First-principles data

ZnSnO2 (P4mm)
functional: vdW-DF2
elastic stiffness coefficient c33: 36.69 GPa
elastic stiffness coefficient c44: 7.57 GPa
polycrystalline Poisson's ratio ν (Hill average): 0.365

KRuMnAs2 (I-4m2)
functional: PET-OMat-S (machine-learned potential)
bulk elastic modulus: 40 GPa

bcc Fe (Im-3m)
functional: DFT-PBEsol
Debye characteristic temperature from elastic data: 524.1 K
experiment: Debye temperature = 470 K (compiled low-temperature limit)

BaFeCoAs2 (I-4m2), +1% isotropic strain within the (001) plane
functional: DFT-PBE
unit cell dimension a: 3.961 Å
c: 12.77 Å
theoretical density: 6.665 g/cc
average nearest-neighbor distance ⟨d_NN⟩: 2.549 Å
smallest first-neighbour distance of iron: 2.332 Å
maximum first-shell bond length around iron: 2.332 Å

TaNb5As2P4 (Imm2), +1% uniaxial strain along [001]
functional: SevenNet-0 (machine-learned potential)
strain energy: 0.706 meV atom⁻¹
uniaxial tensile stress (negative in compression): 1.330 GPa

AlB7Sb8 (P-6m2)
functional: DFT (LDA)
average DOS within approximately ±0.4 eV of the Fermi level: 0.317 states/eV per atom

Sn3CdO4 (C2/m)
functional: rev-vdW-DF2
m_h* (harmonic average over directions): 1.057 m₀

Cd2Zn3S5 (R3m)
functional: SevenNet-l3i5+D3(BJ) (machine-learned potential)
ΔH_f: -0.77 eV atom⁻¹

LaLuAl2O6 (R3), +0.5% biaxial strain in the (0001) plane
functional: DFT-PBE
V/N: 10.9 Å3/atom

InGa2AlO6 (Cm)
functional: MACE-MPA-0+D3(BJ) (machine-learned potential)
bulk elastic modulus: 142 GPa

wurtzite ZnO (P63mc), +1.5% uniaxial strain parallel to [11-20]
functional: DFT-PBEsol
calculated minimum direct band gap: 0.684 eV
experiment: unstrained ZnO (P63mc): band gap = 3.2 eV (300 K)

HfZr2Ti3N6 (C2/m), -0.5% isotropic strain within the (001) plane
functional: DFT-PBEsol
V/N: 10.5 Å3/atom

InGaSb2 (P3m1), -4.5% uniaxial strain parallel to [0001]
functional: DFT-PBEsol
V/N: 30.8 Å3/atom

Ag (Im-3m)
functional: r2SCAN+D3(BJ)
average DOS within approximately ±0.2 eV of the Fermi level: 0.269 states/eV per atom
average v_F: 14.44 10⁵ m/s
total energy with respect to the R-3m structure: 29.60 meV atom⁻¹

InGa2PBi2 (I-4m2)
functional: DFT-r2SCAN
remark: doubtful: it includes the strain energy of another functional's geometry
ΔH_f: -0.06 eV atom⁻¹

CrTiNbN3 (P-3m1), P-3m1 order with 33% unlike pairs
functional: DFT-PBEsol
ΔH_f: -1.24 eV atom⁻¹

LiCuGa2S4 (Fmm2)
functional: PBE+D3(BJ)
remark: doubtful: it includes the strain energy of another functional's geometry
relative energy E_rel (reference: I-4 ordering): 9.990 meV atom⁻¹

Hf2ZrTiO8 (P-42m), +1.2% biaxial strain in the (001) plane
functional: HSEsol
calculated minimum direct band gap: 5.090 eV

TaTiCN (P3m1)
functional: PET-OMAD-S (machine-learned potential)
elastic stiffness coefficient c44: 141.4 GPa
polycrystalline Poisson's ratio ν (Hill average): 0.263
longitudinal sound velocity v_l (polycrystalline): 6.928 km/s
transverse sound velocity v_t of the polycrystalline aggregate: 3.929 km/s
Debye characteristic temperature from elastic data: 593.1 K

MoSn2 (P6222)
functional: DFT-PBE
theoretical density: 9.270 g/cc
average nearest-neighbor distance ⟨d_NN⟩: 2.916 Å
unit cell dimension a: 5.254 Å
c: 7.493 Å
avg. NN distance at the Sn site (10 neighbors): 2.990 Å

Ga5P3As2 (R3m)
functional: DFT-PBE
m_e*: 0.06 m₀

BaCo2Bi2O (P4/mmm)
functional: DFT-PBE
magnetic moment per atom: 0.58 Bohr magnetons per atom

VSn2S6 (P-3m1), -1% isotropic strain within the (0001) plane
functional: DFT (LDA)
calculated energy band gap: 0.00 eV

YAlN2 (P-4m2)
functional: DFT-PBEsol
remark: without LO-TO splitting
ω_max(Γ): 608 cm⁻¹